Simulation summary

- ordered Ge₀.₅Si₀.₅O₂ (P2₁, #4), neutral oxygen vacancy (V_O) (site 3 of 4), 24-atom cell, chemical potentials of the pure elements: GGA-PBEsol formation energy E_f 5.1 eV
- CrTi₃CN₃ (Cm, #8): r²SCAN calculated bandgap 0.0 eV
- B₂NP (P3m1, #156), (112̄0)-oriented surface, d_slab = 8.6 Å: GGA-PBEsol surface energy σ 0.1 J/m^2
- ordered Ga₀.₈Al₀.₂Sb₀.₄As₀.₆ (Cm, #8): optB88-vdW average volume per atom 26 Å³/atom
- gamma-gallium(II) selenide, two-dimensional (2D) nanosheet, number of layers: 3: rVV10 ionisation energy 5.4 eV [expt.: GaSe (phase not stated): ionisation energy 5.4 eV]
- alpha-silicon nitride (P31c, #159), germanium-for-silicon substitution (Ge_Si) (site 2 of 2), 1 in every 12 substituted: GGA-PBE substitution energy E_sub 2.6 eV
- CsCl-type RuTi: GGA-PBEsol density of electronic states g(E) within roughly 0.2 eV on either side of the Fermi level 0.265 states/eV per atom, mean magnitude of the group velocity on the Fermi surface 6.609 10⁵ m/s
- CuAu-ordered GaP₀.₅As₀.₅: GGA-PBE average volume per atom 22 Å³/atom
- PtCo₂Ir (I4̄m2, #119): SevenNet-l3i5 (machine-learned potential) arithmetic mean of the Voigt and Reuss shear moduli 80.93 GPa, modulus of elasticity (Hill average) 220.7 GPa, elastic stiffness c11 306.6 GPa, elastic stiffness c12 273.2 GPa, elastic stiffness c13 222.1 GPa, elastic stiffness c33 382.4 GPa
- ZrN (P63/mmc): WC density of electronic states g(E) within roughly 0.2 eV on either side of the Fermi level 0.272 states/eV per atom
- ordered Sn₀.₅Ge₀.₅ (R3̄m, #166), (0001)-oriented surface, film thickness: 7.2 Å, termination: H: LDA conduction band minimum below the vacuum level 4.2 eV
- BN (P-6m2), sheet, 4 layers: GGA-PBEsol hole effective mass m_h* harmonically averaged over directions 0.905 mₑ
- beta-gallium(III) nitride: GGA-PBE average volume per atom 12 Å³/atom [expt.: GaN (P63mc): volume 11.52 Å³/atom (diffraction)]
- NbSe₂ (niobium diselenide), neutral selenium vacancy (V_Se) in a sheet, supercell size: 36 atoms: LDA thickness between the outermost atoms 3.400 Å, average nearest-neighbor outward relaxation at the defect site 0.257 Å, largest atomic shift in the host crystal 0.565 Å
- CuAu₄ (C2/m, #12), (001)-oriented surface, d_slab = 17.5 Å: GGA-PBE density of electronic states g(E) within roughly 0.2 eV on either side of the Fermi level 0.292 states/eV per atom
- Ga₅CoTi (P4/mmm, #123), neutral antisite cobalt on the gallium sublattice (Co_Ga) (12-fold site), 28-atom cell, chemical potentials of the pure elements: PET-OMat-S (machine-learned potential) formation energy E_f -0.8 eV
- RuMg₃C₄ (Immm, #71), (100)-oriented surface, d_slab = 6.8 Å: GGA-PBEsol surface energy σ 1.3 J/m^2
- C54 titanium disilicide (Fddd, #70): revPBE density of electronic states g(E) within roughly 0.2 eV on either side of the Fermi level 0.366 states/eV per atom
- CSi₂ (Fddd, #70): PET-OMat-S (machine-learned potential) average volume per atom 13 Å³/atom
- Al₆CuPt₂ (P3̄m1, #164): MS2 density of electronic states g(E) within roughly 0.4 eV on either side of the Fermi level 0.340 states/eV per atom
- Al₂GaAs₂Sb (P3m1, #156), (112̄0)-oriented surface, d_slab = 4.1 Å: HSE06 conduction band minimum below the vacuum level 3.4 eV
- ordered PbS₀.₅Se₀.₅ (R3̄m, #166), tellurium-for-selenium substitution (Te_Se), 1 in every 7 substituted: r2SCAN+rVV10 (remark: doubtful: it includes the strain energy of another functional's geometry) substitution energy E_sub 0.5 eV
- Ga₃PAs₂ (P3m1, #156), neutral antisite phosphorus on the gallium sublattice (P_Ga) (site 3 of 6), 36-atom cell, chemical potentials of the pure elements: rSCAN (remark: doubtful: it includes the strain energy of another functional's geometry) formation energy E_f 3.1 eV
- wolframite indium niobate, (001)-oriented surface, d_slab = 5.1 Å: HSE03 calculated minimum direct band gap 4.073 eV